Simulation summary

crystal; space group; case; theory; remark; result; experiment
orthorhombic HoAlGe (holmium aluminum germanide); #63; -; rev-vdW-DF2; 4f moments left out; magnetic moment 0.00 μB/atom; -
orthorhombic MgGa₂SnN₄ (magnesium gallium tin nitride); #31; -; HSE06; -; calculated band-gap energy 2.46 eV; -
NdVO4; I41/amd; -; r2SCAN; -; volume per atom 14.5 A^3/atom; volume = 14.39 Å³/atom (diffraction)
orthorhombic Cu1 N1 O1 Si1; #26; -; HSE06; -; volume per atom 12.5 A^3/atom; -
B1 ScS; -; -; PBEsol; -; enthalpy of formation -2.01 eV per atom; formation enthalpy = -2.14 eV/atom (NaCl type, 298 K)
Y2SnTe; P4/mmm; -; r²SCAN+rVV10; -; "shear modulus 34 GPa; Young's modulus 86 GPa"; -
tetragonal MgZnSnO₄ (magnesium zinc tin oxide); #91; -; HSE06; -; calculated min. direct gap 4.22 eV; -
(32̄1̄2) rhombohedral Ge1 Mg3 N3 surface; #148; -; r2SCAN; -; surface energy 1.08 J/m²; -
Ba5Bi3; P63/mcm; (10-12) surface; r²SCAN+rVV10; -; surface energy 0.56 J/m²; -
ullmannite-type PdSbSe; -; -; r2SCAN; -; "shear modulus 36 GPa; Young's modulus 95 GPa"; -
Li2HgBi; I4/mmm; (112) surface; r²SCAN+rVV10; -; work function 4.02 eV; -
trigonal F6 Ge1 Li2; #150; -; HSE06 with spin-orbit coupling; -; calculated band-gap energy 9.15 eV; -
monoclinic MgTi₄N₅ (magnesium titanium nitride); #12; spin-orbit: if heavy; isotropic Eliashberg theory in r²SCAN; -; superconducting critical temperature T_c from the isotropic Eliashberg equations 10.6 K; -
cubic Nb₉Mo₇ intermetallic; #221; -; isotropic Eliashberg theory in r²SCAN; -; superconducting critical temperature T_c from the isotropic Eliashberg equations 0.0 K; -
cubic AuInAl intermetallic; #216; spin-orbit: if heavy; the Boltzmann equation for a metal (r²SCAN, scaled by Ziman's formula, with PBEsol's spin-orbit correction); -; phonon contribution to the resistivity at 77 K from Ziman's formula with the r2SCAN functional and any spin-orbit coupling (SOC) correction 1.32 uOhm cm; -
B2 NiIn; -; -; r²SCAN, quasi-harmonic to first order; -; "r2SCAN-calculated average linear thermal expansivity at T = 300 K 17.9 ppm/°C; r2SCAN-calculated mean Grüneisen constant at 300 K 2.68; thermal pressure coefficient αK_T at 300 K calculated with r²SCAN 7.15 MPa/K"; -